DFT results

We ran r²SCAN on a (21-31) slab of Zr2Fe3Co [R-3m] and found that its γ_surf is 2.4 J m⁻².
When Ti5C3O2 [C2/m] is calculated with r²SCAN, the heat of formation is -1.7 eV atom⁻¹.
We ran HSE06+D3 on wurtzite BeTe and found that its computed minimum direct energy gap is 3.67 eV, its computed band gap with SOC is 2.42 eV, its ρ is 5.34 g/cm^3 and its formation energy ΔEcp relative to the most competing phases is 7 meV/atom. Experiment gives BeTe (F-43m) a smallest direct gap of 4.1 eV (298 K) and a band gap of 2.8 eV. Experiment gives BeTe (zincblende, F-43m) a density of 5.09 g/cm³ (calculated density).
When ζ-V2O5 is calculated with r²SCAN+D4, the heat of formation is -2.4 eV atom⁻¹. Measurements on V2O5 (Pmmn) find a formation enthalpy of -1551 kJ/mol (powder, 298 K, standard enthalpy quoted from the CRC Handbook).
We ran r²SCAN+rVV10 on the (110) surface of TiSn6O8 [F-43m] and found that its valence band maximum below the vacuum level is 5.5 eV.
We ran a hybrid's calculation of manganese's light (HSE06 ΔSCF on r²SCAN+U's structure, scaled to measurement) on CaLa2O2F4 [I4/mmm] and found that its Mn²⁺ emission energy is 2.41 eV.
We ran r²SCAN on a (11-22) slab of Hf5Si3B [P63/mcm] and found that its γ_surf is 2.1 J m⁻².
When ScAl3C3 [P63/mmc] is calculated with HSE06, the computed minimum direct energy gap is 2.30 eV.